{"compound": "YAuAgIn", "space_group": "F-43m", "system": "(110) surface, 9.7 Å film", "method": "DFT-LDA", "remark": "doubtful: it includes the strain energy of another functional's geometry", "specific surface energy [J m⁻²]": 1.28}
{"compound": "Au2 Pd1 Zn3 Zr3", "space_group": "P-62m", "method": "HISS", "theoretical band gap [eV]": 0.00}
{"compound": "Ag1 F6 Rb2 Sc1", "space_group": "I4/mmm", "system": "Br_F, 1 in 18", "method": "HSE06 hybrid DFT", "remark": "doubtful: it includes the strain energy of another functional's geometry", "substitution energy [eV]": 2.75}
{"compound": "Pt7Cu5", "space_group": "C2/m", "system": "(010) surface, 4.0 Å film", "method": "r2SCAN meta-GGA", "electron work function [eV]": 4.97}
{"compound": "Cd1 Hg1 Mg1 S3", "space_group": "Cm", "method": "optB88-vdW", "theoretical widest DOS gap near the Fermi level EF [eV]": 0.954, "theoretical occupied-unoccupied gap [eV]": 0.954}
{"compound": "Si3 Ti2 V1(010) surface", "space_group": "Amm2", "system": "5.6 Å film", "method": "HISS", "average DOS within approximately ±0.2 eV of the Fermi level [states/eV per atom]": 0.343}
{"compound": "Ge1 I3 In1", "space_group": "Cmcm", "method": "B3PW91", "theoretical widest DOS gap near the Fermi level EF [eV]": 2.744, "theoretical occupied-unoccupied gap [eV]": 2.744}
{"compound": "orthorhombic perovskite lanthanum gallate", "system": "Cu_Ga, 1 in 8", "method": "PBE0", "theoretical occupied-unoccupied gap [eV]": 3.345, "total magnetic moment per cell [Bohr magnetons]": 2, "max. atomic spin moment ms [Bohr magnetons]": 1.100}
{"compound": "distrontium cuprate (Sr2CuO3)", "space_group": "Immm", "method": "r2SCAN meta-GGA", "lattice parameter along the a axis [Å]": 3.510, "b [Å]": 3.927, "cell parameter along the c axis [Å]": 12.60, "observed": "a = 12.709, b = 3.914, c = 3.499 Å (orthorhombic, linear Cu-O chains, powder X-ray diffraction, on the paper's own axes)"}
{"compound": "Ca2 Sr1 Zn2", "space_group": "I4/mmm", "system": "Ni_Zn, 25% Ni", "method": "r2SCAN meta-GGA", "average DOS within approximately ±0.4 eV of the Fermi level [states/eV per atom]": 0.822}
{"compound": "CaS2O6", "space_group": "R3", "method": "rVV10", "volume [Å³ per atom]": 17.0}
{"compound": "As1 Ir1 Te1(100) surface", "space_group": "Pmn2_1", "system": "17.7 Å film", "method": "DFT-LDA", "theoretical band gap [eV]": 0.00}